{"formula": "4H-carborundum", "case": "-1.2% equibiaxial strain in (0001)", "xc": "PBE", "effective mass of electrons [mₑ]": 0.35, "measured": "unstrained SiC (4H, P63mc): electron mass = 0.4 m_e (per valley with 3 valleys, used for Richardson constant on (0001))"}
{"formula": "ZnAg6Cl8", "sg": "Fm-3m", "xc": "GFN1-xTB (tight binding)", "effective mass of electrons [mₑ]": 0.72}
{"formula": "cubic SnSiO4", "sg": "F-43m", "xc": "r2SCAN", "effective mass of electrons [mₑ]": 0.51}
{"formula": "orthorhombic scandium orthoniobate", "sg": "Cmmm", "xc": "PBE", "effective mass of electrons [mₑ]": 0.83}
{"formula": "tetragonal MgZnO2", "sg": "P-4m2", "case": "-2.4% equibiaxial strain in (110)", "xc": "WC", "effective mass of electrons [mₑ]": 0.26}
{"formula": "cubic Rb2NaAlF6", "sg": "Fm-3m", "case": "at the lattice parameters of K2NaAlF6", "xc": "PBE", "effective mass of electrons [mₑ]": 0.49}
{"formula": "orthorhombic BaBiO2Cl", "sg": "Cmcm", "xc": "LDA", "remark": "doubtful", "effective mass of electrons [mₑ]": 0.85}
{"formula": "monoclinic GeSi5N8", "sg": "Pm", "case": "-2% equibiaxial strain in (001)", "xc": "GFN1-xTB (tight binding)", "effective mass of electrons [mₑ]": 0.81}
{"formula": "rhombohedral RbBiO2", "sg": "R-3m", "xc": "r2SCAN", "effective mass of electrons [mₑ]": 0.36}
{"formula": "trigonal ScCu2GaO4", "sg": "P-3m1", "xc": "PBEsol", "effective mass of electrons [mₑ]": 0.47}
{"formula": "orthorhombic SrCaHf2O6", "sg": "Imm2", "xc": "PBEsol", "effective mass of electrons [mₑ]": 0.64}
{"formula": "Sr2TiSnO6", "sg": "I4/m", "case": "-3% biaxial strain in the (100) plane", "xc": "optB88-vdW", "remark": "doubtful", "effective mass of electrons [mₑ]": 0.62}
{"formula": "aluminium nitride", "xc": "rev-vdW-DF2", "effective mass of electrons [mₑ]": 0.30}
{"formula": "VReS4", "case": "freestanding sheet, under an in-plane biaxial strain of -1%", "xc": "GLLB-SC", "effective mass of electrons [mₑ]": 0.52}
{"formula": "SbNbC2", "case": "freestanding sheet, uniaxial ΔL/L0 = -2.4% along the in-plane direction orthogonal to a shortest lattice vector", "xc": "LDA", "effective mass of electrons [mₑ]": 0.25}
{"formula": "monoclinic MgZnSe2", "sg": "Cm", "case": "uniaxially strained by +1.2% along [001]", "xc": "PBEsol", "effective mass of electrons [mₑ]": 0.14}
{"formula": "monoclinic Mg8Se2Te3S3", "sg": "Pm", "xc": "PBE", "effective mass of electrons [mₑ]": 0.23}
{"formula": "monoclinic YGaAl4N6", "sg": "Cm", "case": "+4.5% equibiaxial strain in (100)", "xc": "GLLB-SC", "effective mass of electrons [mₑ]": 0.30}
{"formula": "orthorhombic GeSi2O6", "sg": "C222", "case": "+3.6% (100) biaxial strain, out-of-plane dimension fixed", "xc": "r2SCAN", "effective mass of electrons [mₑ]": 0.52}
{"formula": "tungsten(IV) selenide", "case": "freestanding sheet", "xc": "r2SCAN+rVV10", "effective mass of electrons [mₑ]": 0.32}
{"formula": "rutile-type vanadium difluoride", "case": "+1% equibiaxial strain in (001)", "xc": "mBJ", "effective mass of electrons [mₑ]": 1.75}
{"formula": "rhombohedral indium gallium zinc oxide", "sg": "R3m", "case": "+0.75% equibiaxial strain in (0001)", "xc": "r2SCAN", "effective mass of electrons [mₑ]": 0.21, "measured": "unstrained InGaZnO4 (R-3m): electron mass = 0.2 m_e (Seebeck coefficient against carrier density)"}
{"formula": "Li2GeTeO6", "sg": "R3", "case": "+2% biaxial strain in the (0001) plane", "xc": "PBE", "effective mass of electrons [mₑ]": 0.57}
{"formula": "hexagonal In2TeSe", "sg": "P-6m2", "xc": "r2SCAN+D3(BJ)", "effective mass of electrons [mₑ]": 0.10}
{"formula": "trigonal hafnium(IV) sulfide", "sg": "P-3m1", "case": "at the lattice parameters of HfSe2", "xc": "LDA (VWN)", "effective mass of electrons [mₑ]": 0.71}
{"formula": "monoclinic HfTiV2O8", "sg": "Cm", "xc": "PBE", "remark": "doubtful: the gap is so narrow that the bands may be inverted", "effective mass of electrons [mₑ]": 1.68}
{"formula": "tetragonal Al3As2Sb", "sg": "I-4m2", "xc": "PBE+D3(BJ)", "remark": "doubtful", "effective mass of electrons [mₑ]": 0.34}
{"formula": "beta-lithium alanate", "case": "uniaxially strained by -1% along [001]", "xc": "PBE", "effective mass of electrons [mₑ]": 0.48}
{"formula": "rhombohedral MgCdSiGeO6", "sg": "R3", "case": "+2.25% (0001) biaxial strain, out-of-plane dimension fixed", "xc": "PBE", "effective mass of electrons [mₑ]": 0.28}
{"formula": "ZnTe", "sg": "P63mc", "xc": "PBE", "effective mass of electrons [mₑ]": 0.08, "measured": "ZnTe (phase not stated): electron mass = 0.124 m_e (1.5 K, polaron mass)"}
{"formula": "monoclinic HfTi3O8", "sg": "P2", "case": "+3% (001) biaxial strain, out-of-plane dimension fixed", "xc": "GFN1-xTB (tight binding)", "remark": "doubtful", "effective mass of electrons [mₑ]": 4.22}
{"formula": "monoclinic AuGaCl4", "sg": "C2/m", "case": "at 1 GPa", "xc": "PBE+D3(BJ)", "effective mass of electrons [mₑ]": 0.39}